Calculated properties

* Li₂HfWO₆ (P4/m, No. 83): DFT-PBEsol volume 11.5 Å³/atom
* CaZrSb2Si2 (Imm2): DFT-PBE volume 24.2 Å³/atom
* CdZn₃SSe₃ (R3m, No. 160), +1% uniaxial deformation along [11̄00]: DFT (LDA) volume 22.3 Å³/atom
* Zn₄Te₃S (Cm, No. 8), +2% uniaxial deformation along [010]: Stillinger-Weber (force field) volume 26.3 Å³/atom
* HfTiN (Pm, No. 6): DFT-PBEsol volume 13.5 Å³/atom
* CoAl₃ (P4₂/mnm, No. 136): SevenNet-l3i5 (machine-learned potential) volume 15.3 Å³/atom
* Zn₂BiBr (P3m1, No. 156): PBE+D3(BJ) volume 30.5 Å³/atom
* InBSb₂ (R3m, No. 160): DFT-PBEsol volume 25.3 Å³/atom
* RbLaS₂ (R3̄m, No. 166), (101̄0) in-plane biaxial strain of +1.2%: DFT-r2SCAN volume 31.4 Å³/atom [experimental value: unstrained RbLaS2 (R-3m): volume = 30.54 Å³/atom (293 K, diffraction)]
* Hf₅CuSn₃ (P6₃/mcm, No. 193): PET-OMat-S (machine-learned potential) volume 20.6 Å³/atom
* AgAu₂Sn (F4̄3m, No. 216): DFT-PBE volume 19.8 Å³/atom
* Nb2AsP (Imm2), +3% uniaxial strain along [010]: optB88-vdW volume 17.3 Å³/atom
* wurtzite ZnSe (P6₃mc, No. 186): SevenNet-0 (machine-learned potential) volume 23.7 Å³/atom [experimental value: volume = 22.39 Å³/atom (diffraction)]
* CaCo2SnO6 (R32), at 3 GPa: DFT (LDA) volume 9.5 Å³/atom
* ZnTe, (001) in-plane biaxial strain of -1%: bond-order (force field) volume 27.2 Å³/atom [experimental value: unstrained ZnTe (F-43m): volume = 28.22 Å³/atom (diffraction)]
* VO2 (Pnma): MACE-MPA-0 (machine-learned potential) (remark: doubtful: it relaxed to a cell whose proportions differ from the given one's by over 8%) volume 16.6 Å³/atom [experimental value: VO2 (P21/c): volume = 9.84 Å³/atom (diffraction)]